Formula; Symmetry; System; Method; Remark; Result; measured
MoW₂TaTe₈; Pmm2, no. 25; -; optB88-vdW; -; near-Fermi-level density of states (DOS, window half-width ≈ 0.4 eV) 0.412 states/eV per atom; -
Si₂N₂O; Cmc2₁, no. 36; -; GLLB-SC; -; theoretical smallest direct gap 7.880 eV; -
Zr3Si5C8; P-4; -; LDA; doubtful: the gap is so narrow that the bands may be inverted; CBM effective mass 0.43 m₀; -
CaPbRu2O6; I-42m; -; SevenNet-l3i5 (machine-learned potential); -; volume 12 A^3/atom; -
BiSb₃Te₆; -; nanosheet, biaxial in-plane strain ε = +0.5%; PBE+D3(BJ); -; conduction band minimum below the vacuum level 4.4 eV; -
Sn₃Ge₅S₄Se₄; -; nanosheet, biaxial in-plane strain ε = +1%; LDA+SOC; doubtful; VBM depth below vacuum 4.9 eV; -
Sn2BiSb3Te8; Cm; -1.5% biaxial strain in the (100) plane; rev-vdW-DF2; -; "energy relative to the unstrained structure 3.108 meV per atom; avg. in-plane stress (+ = tension) -1.014 GPa"; -
Al₂GaInN₄; P-42m, no. 111; -; PBE; -; "lowest Γ-point phonon frequency excluding acoustic modes (imaginary reported as negative) 152.1 cm-1; average high-frequency dielectric constant 5.757"; -
tetragonal TiBaO₃; P4mm, no. 99; -; HSEsol; -; theoretical band gap 3.3 eV; band gap 3.3 eV (perovskite, approximate)
InF₂; -; nanosheet; PBE+U; -; work function φ 4.7 eV; -
Ti₄GeSi₇; C2, no. 5; +3% uniaxial deformation along [001]; LAK; doubtful: the average over energy may be far from the value at the Fermi level itself, and can even change the other way; near-Fermi-level density of states (DOS, window half-width ≈ 0.4 eV) 0.321 states/eV per atom; -
In₃ScO₆; R3, no. 146; keeping the In₃GaO₆ lattice; PBEsol; -; CBM effective mass 0.28 m₀; -
LaPbAgTeO₆; F-43m, no. 216; -; MACE-MPA-0 (machine-learned potential); -; lowest Γ-point phonon frequency excluding acoustic modes (imaginary reported as negative) -245.5 cm-1; -
ReB₄; Immm, no. 71; biaxially strained by +2.25% in the (010) plane, cell otherwise fixed; MACE-MPA-0 (machine-learned potential); -; "energy relative to the unstrained structure 19.97 meV per atom; avg. in-plane stress (+ = tension) 16.21 GPa"; -
NbYCa₂O₆; Cc, no. 9; -; MACE-MPA-0 (machine-learned potential); -; volume 16 A^3/atom; -
Bi₂Sn₆AuNi; C2, no. 5; -; PBEsol; -; volume 25 A^3/atom; -
Zn₂SnO₃; Cm, no. 8; -; PBEsol; -; enthalpy of formation -1.3 eV/atom; -
C40 NbSi2; P6222; -; PBEsol; -; theoretical band gap 0.0 eV; band gap 0 eV (a metal, no gap)
AlB₂N₃; Cm, no. 8; -; GW (G₀W₀@PBE); -; theoretical band gap 4.2 eV; -
AgNi₃Li₃O₈; R-3m, no. 166; -; LDA (VWN); -; net spin moment 0.2 μB/atom; -
GeBiSbTe₄; -; nanosheet; PBE+rVV10L; doubtful; VBM depth below vacuum 5.1 eV; -
PdPtGeSi; Pm, no. 6; at a pressure of 7.5 GPa; LDA; -; theoretical band gap 0.0 eV; -
Ni₃Zr₂Pb₂O₈; I4/mmm, no. 139; -; LDA; -; net spin moment 0.0 μB/atom; -
HFeO₂; P-1, no. 2; at a pressure of 6 GPa; PET-OMat-S (machine-learned potential); -; volume 9 A^3/atom; HFeO2 (Cmc21) at ambient pressure: volume 9.32 Å³/atom (diffraction)